half-Heusler PtSbTm / HSE06 hybrid DFT (remark: doubtful: the run may have ended in a false, metastable or unconverged electronic or spin state) / magnetic moment per atom: 0.6 μ_B/atom
B19 TiAu in Pmma / r2SCAN meta-GGA / magnetic moment per atom: 0.6 μ_B/atom
orthorhombic Al$_{5}$Co$_{6}$Ge in No. 65 / WC / magnetic moment per atom: 0.1 μ_B/atom
tetragonal GdGeSiZn$_{2}$ in No. 123, superlattice period 1 + 1 / r2SCAN meta-GGA / magnetic moment per atom: 1.4 μ_B/atom
orthorhombic Fe$_{2}$Mn in No. 69 / SCAN / magnetic moment per atom: 1.7 μ_B/atom
BaCo3Pb2 in P6/mmm / LDA (VWN) (remark: doubtful) / magnetic moment per atom: 0.1 μ_B/atom
tetragonal BiSbTe$_{2}$U$_{2}$ in No. 115, superlattice period 1 + 1 / PBEsol+SOC / magnetic moment per atom: 0.7 μ_B/atom
tetragonal AuCoCuNi$_{2}$ in No. 99, superlattice period 1 + 1 / DFT-LDA / magnetic moment per atom: 0.5 μ_B/atom
TiNiSi-type CoGeMn / r2SCAN meta-GGA / magnetic moment per atom: 1.3 μ_B/atom; vs measured: saturation moment per atom = 1.29 μB (polycrystal, 2 K, magnetometry to 7 T)
orthorhombic As$_{2}$Ca$_{2}$Eu$_{2}$O in No. 35, superlattice period 2 + 2 / HSE12s / magnetic moment per atom: 2.0 μ_B/atom
orthorhombic Co$_{3}$FeGa$_{2}$ in No. 65 / WC / magnetic moment per atom: 0.9 μ_B/atom
cubic Co$_{4}$NbTi in No. 216, superlattice period 1 + 1 / MN15-L (remark: doubtful) / magnetic moment per atom: 0.6 μ_B/atom
tetragonal EuFLiTe in No. 129 / PBEsol+U / magnetic moment per atom: 1.8 μ_B/atom
rhombohedral Co$_{2}$Os$_{3}$Ru$_{3}$Sc$_{4}$ in No. 166, superlattice period 1 + 1 / r2SCAN meta-GGA / magnetic moment per atom: 0.2 μ_B/atom
orthorhombic CoNiPt$_{2}$ in No. 47, superlattice period 2 + 2 / PBEsol+SOC / magnetic moment per atom: 0.8 μ_B/atom
monoclinic Fe$_{2}$GeMn$_{2}$Sc$_{4}$Si$_{3}$ in No. 6, superlattice period 2 + 2 / DFT (PBEsol) / magnetic moment per atom: 0.4 μ_B/atom
Cr2HfZrTa2C6 in Pmm2, 1 + 1 superlattice / DFT (PBEsol) / magnetic moment per atom: 0.3 μ_B/atom
tetragonal Co$_{4}$GaGe$_{2}$Li in No. 129, superlattice period 2 + 2 / DFT (PBEsol) / magnetic moment per atom: 0.1 μ_B/atom
orthorhombic B$_{3}$C$_{2}$ErGd in No. 38, superlattice period 1 + 1 / r2SCAN meta-GGA / magnetic moment per atom: 1.5 μ_B/atom
monoclinic Co$_{4}$NiPt in No. 11, superlattice period 4 + 4 / SOGGA / magnetic moment per atom: 1.3 μ_B/atom
Ti2Nb2MoCo3 in P4mm, 2 + 2 superlattice / r2SCAN meta-GGA / magnetic moment per atom: 0.5 μ_B/atom
trigonal MnS$_{2}$ in No. 164 / r²SCAN+rVV10 / magnetic moment per atom: 1.0 μ_B/atom
Ti2FeRh in Fm-3m / DFT (PBEsol) / magnetic moment per atom: 0.1 μ_B/atom
orthorhombic AgCo$_{2}$Rh$_{2}$Ru in No. 25, superlattice period 1 + 1 / r2SCAN meta-GGA / magnetic moment per atom: 1.0 μ_B/atom